TiAlCu3 [R-3m, no. 166], R-3m atomic arrangement with 37% mixed pairs | BEEF-vdW | density of states within about 0.4 eV of the Fermi level: 0.585 states/eV per atom
BaAl2ZrO6 [R32], on the lattice of BaAl2TiO6 | MS1 | hole mass (harmonic mean over directions): 0.979 m_e
ZnHgSSe [P3m1], -1.5% biaxial strain in the (10-10) plane | vdW-DF-C09 | volume: 23.6 Å³ per atom
NdRh6Ge4 [P-6m2], at 16 GPa | SG4 | density of states within about 0.4 eV of the Fermi level: 0.376 states/eV per atom
ZrTe3 [P4/mmm] | PBEsol | energy of formation: -0.13 eV per atom
C6F4I2 [P2_1/c, no. 14], ε_biax = +1% in the (001) plane | PET-MAD-S 1.6+D3(BJ) (machine-learned potential) | volume: 17.9 Å³ per atom [experimental value: unstrained C6F4I2 (P21/c): volume = 17.39 Å³/atom (180 K, diffraction)]
Ca2CoTeO6 [P2_1/c, no. 14], (001)-layered antiferromagnetic order | N12 | largest spin moment on one atom: 2.463 μB [experimental value: Ca2CoTeO6 (P21/c): ordered moment = 2.37 μB (for Co, 2.2 K, neutron powder diffraction)]
Ru4AgGa5 [P4/mmm, no. 123] | AM05 | density of states within about 0.2 eV of the Fermi level: 0.611 states/eV per atom